DFT results

Compound  Space group  System  Method  Remark  E_form [eV per atom]  experiment
BaSrAl4Ga4  C2/m  -  r²SCAN  doubtful: it includes the strain energy of another functional's geometry  -0.43  -
In3P2Sb  C222  -  BLYP  doubtful: it includes the strain energy of another functional's geometry  -0.20  -
In4TeSeS2  Cm  -  rev-vdW-DF2  -  -0.47  -
MnFe3  Pm-3m  -  r²SCAN  doubtful  0.67  -
CuSnO2  P4mm  -  vdW-DF2  doubtful: it includes the strain energy of another functional's geometry  -0.96  -
1T-TiSe2  P-3m1  sheet, 1 layer  rSCAN  doubtful: it includes the strain energy of another functional's geometry  -1.28  -
BiSbSeTe2  R3m  -  PBE+D3(BJ)  -  -0.25  -
Ta2WMo2  Fmmm  -  PBE  doubtful: it includes the strain energy of another functional's geometry  -0.05  -
CoCuAl2  P4/mmm  -  PBE  doubtful: it includes the strain energy of another functional's geometry  -0.41  -
In2GaAl3As6  Cm  -  PBEsol  -  -0.32  -
Ge5SiP6  Cm  sheet, 1 layer  PBE+D3  doubtful: it includes the strain energy of another functional's geometry  0.01  -
Au2As2P  C2/m  -  PET-OMat-S (machine-learned potential)  -  -0.01  -
Sn2Sb2SeTe4  Cm  -  PBE  doubtful: it includes the strain energy of another functional's geometry  -0.19  -
SnGe2O6  C2  -  PBEsol  -  -1.60  -
SrB4S7  Pmn21  -  PBEsol+D3(BJ)  doubtful: it includes the strain energy of another functional's geometry  -0.93  -
SnHf3O8  P2  -  PBEsol  -  -3.17  -
ScTaGe4  F222  -  r²SCAN  doubtful: it includes the strain energy of another functional's geometry  -0.32  -
Al5P2As3  Imm2  -  PBE+D4  doubtful: it includes the strain energy of another functional's geometry  -0.51  -
InGaSe2  R3m  -  optB88-vdW  doubtful: it includes the strain energy of another functional's geometry  -0.55  -
pyrite-type PtBi2  Pa-3  -  rev-vdW-DF2  doubtful: it includes the strain energy of another functional's geometry  -0.13  -
potassium hexafluorotitanate(IV)  P-3m1  -  AM05  -  -3.20  -
FeCo2NiB2  Fmm2  -  PET-OMat-S (machine-learned potential)  -  -0.25  -
AgCuIn4  I422  -  LDA  -  -0.03  -
D023 ZrAl3  I4/mmm  -  PBEsol  -  -0.51  formation enthalpy = -206.4 kJ/mol (D023 tetragonal (tI16), 298 K, solution calorimetry in liquid Al)
K2ZnTe2  Ibam  -  BLYP  doubtful: it includes the strain energy of another functional's geometry  -0.97  -
Li2GeO3  Cmc21  -  PBEsol  doubtful: it includes the strain energy of another functional's geometry  -1.98  -
AlB3N4  P63mc  -  PBE+D2  doubtful: it includes the strain energy of another functional's geometry  -1.13  -
rock-salt hafnium(III) nitride  Fm-3m  -  r2SCAN+SOC  doubtful: it includes the strain energy of another functional's geometry  -1.87  formation enthalpy = -88.2 kcal/mol (B1, 298 K)
NbW2S6  Cm  -  LDA  doubtful: it includes the strain energy of another functional's geometry  -1.07  -
In2TeSe  Cm  -  r2SCAN+D3(BJ)  -  -0.55  -
LaOBiS2  P4/nmm  sheet, 1 layer  LDA  -  -1.83  -
TaMoS4  P-6m2  -  rev-vdW-DF2  -  -1.10  -